DFT results

formula  space group  system  functional  remark  result  lab value
PdNiCuSn  No. 119  -  SevenNet-0 (machine-learned potential)  -  ΔEf -0.26 eV/atom  -
WZr2TiN2  Amm2  -  AM05  doubtful: it includes the strain energy of another functional's geometry  ΔEf -1.07 eV/atom  -
NiAgIn4  No. 123  -  HSE12s+SOC  -  electronic density of states near the Fermi level (within about 0.2 eV) 0.293 states/eV per atom  -
beta-trisilicon tetranitride  -  -  r2SCAN  without LO-TO splitting  highest-frequency Γ mode without LO–TO splitting 1069 1/cm  highest zone-centre phonon = 1045 cm⁻¹ (beta, ceramic, 300 K, micro-Raman)
MnNi2Al3  P4/mmm  -  r2SCAN  doubtful  ΔEf -0.56 eV/atom  -
MgZrO3  R-3  -  PBEsol  without LO-TO splitting  highest-frequency Γ mode without LO–TO splitting 649 1/cm  -
BaMgAl  No. 139  uniaxially strained by +2% along [110]  PBEsol  -  lowest zone-center optical phonon frequency (negative if imaginary) 66.19 1/cm  -
MgYCu2Ga2  No. 164  -  PBEsol  -  ρ(300 K) 19.1 uOhm cm  -
ZrNb2C2  No. 71  -  WC  doubtful: it includes the strain energy of another functional's geometry  ΔEf -0.73 eV/atom  -
TeSe3O8  Ama2  -2% uniaxial strain along [010]  PET-OMat-S+D3(BJ) (machine-learned potential)  -  strain energy 0.564 meV/atom; stress along the uniaxial loading direction (positive for tension) -0.587 GPa  -
LaNiCuSi  No. 187  -  PET-OMat-S (machine-learned potential)  without LO-TO splitting  highest-frequency Γ mode without LO–TO splitting 332 1/cm  -
Rb3Bi3Te2SSe3  No. 8  -  r2SCAN  -  Rb–neighbour distance averaged over the 6 closest atoms 3.512 Å  -
SnSi5C4Ge2  No. 156  -  SevenNet-0 (machine-learned potential)  -  elastic constant C44 41.92 GPa; VRH Poisson's ratio 0.323; hardness (Vickers, empirical estimate) 7.391 GPa  -
Au3NbSe2STe  Cm  -  r2SCAN  -  average electron effective mass 0.26 mₑ  -
Pt3Ni2Au  No. 123  at 5 GPa  SevenNet-0 (machine-learned potential)  without LO-TO splitting  highest-frequency Γ mode without LO–TO splitting 228 1/cm  -
rhombohedral lanthanum cobaltate  -  -  r2SCAN+rVV10  -  mean atomic volume 10.9 A^3/atom  LaCoO3 (Pm-3m): volume = 11.15 Å³/atom (diffraction)